{"formula": "HgSnSe₂", "sg": "R3̄m, #166", "xc": "HSE", "computed direct band gap [eV]": 0.85}
{"formula": "chalcopyrite CaGeN₂", "xc": "HSE", "computed VBM–CBM gap [eV]": 4.09}
{"formula": "MoMn2FeB", "sg": "Cmcm", "xc": "r²SCAN", "magnetic moment [Bohr magnetons per atom]": 0.00}
{"formula": "AuHg", "sg": "P3̄m1, #164", "xc": "r²SCAN", "ρ_calc [g/cm³]": 15.95, "E_hull (compound itself excluded from the hull) [meV atom⁻¹]": 128, "cohesive energy Ec [eV atom⁻¹]": 1.84, "N(EF) [per eV per atom]": 0.32}
{"formula": "Sr₂FeMoO₆ (SFMO)", "sg": "P4/mmm, #123", "xc": "r²SCAN", "maximum on-site magnetic moment [Bohr magnetons]": 3.77, "volume magnetization μ0M [T]": 0.00, "absolute DOS spin polarization at EF [%]": 0.0, "min(E_non-FM) − EFM [meV per magnetic atom]": -13.4, "observed": "Sr2FeMoO6 (I4/m): saturation magnetisation = 0.25 T (298 K)"}
{"formula": "stannite-type Cu₂CdGeTe₄", "xc": "r²SCAN", "heat of formation [eV atom⁻¹]": -0.23}
{"formula": "KNa₂BO₃", "sg": "Pmmn, #59", "xc": "r²SCAN", "cell volume per atom [Å³ per atom]": 13.2, "observed": "volume = 13.45 Å³/atom (diffraction)"}
{"formula": "Ni₃AuSi₆", "sg": "R3̄m, #166", "xc": "r²SCAN", "magnetic moment [Bohr magnetons per atom]": 0.00}